First-principles data

crystal  space group  case  experimental value  theory  remark  highest phonon wavenumber at q = 0 (without LO–TO splitting) [1/cm]
Ni3CoPt4  C2/m  -  -  PET-OMat-S (machine-learned potential)  without LO-TO splitting  234
KBaSb  F-43m  -  -  DFT (PBEsol)  without LO-TO splitting  117
Li4UO5  I4/m  -  -  hybrid DFT (HSE06)  without LO-TO splitting  753
UHg2  P6/mmm  -  -  DFT (r2SCAN)  doubtful; without LO-TO splitting  113
BaCaTi2O6  Pmm2  -  -  hybrid DFT (HSE06)  without LO-TO splitting  822
anatase titanium(IV) oxide  I41/amd  (001) plane strained biaxially by +2%  unstrained TiO2 (anatase, I41/amd): highest zone-centre phonon = 639 cm⁻¹ (powder, Raman)  DFT (PBEsol)  without LO-TO splitting  575
LaMnIrP2  F222  -  -  MACE-MPA-0 (machine-learned potential)  without LO-TO splitting  323
TiVO3  Pm-3m  -  -  PET-OMat-S (machine-learned potential)  not the ground state; without LO-TO splitting  714
In2Al2PSb3  P4mm  -  -  PET-OMAD-S (machine-learned potential)  without LO-TO splitting  318
C6H8N2O2Se  P21/c  -  -  rVV10  without LO-TO splitting  3510
Hf3Ga3Al2  Pmmm  -  -  HSEsol  without LO-TO splitting  313
LiZn2AlSe4  I-4  -  -  PET-MAD-S 1.6 (machine-learned potential)  without LO-TO splitting  385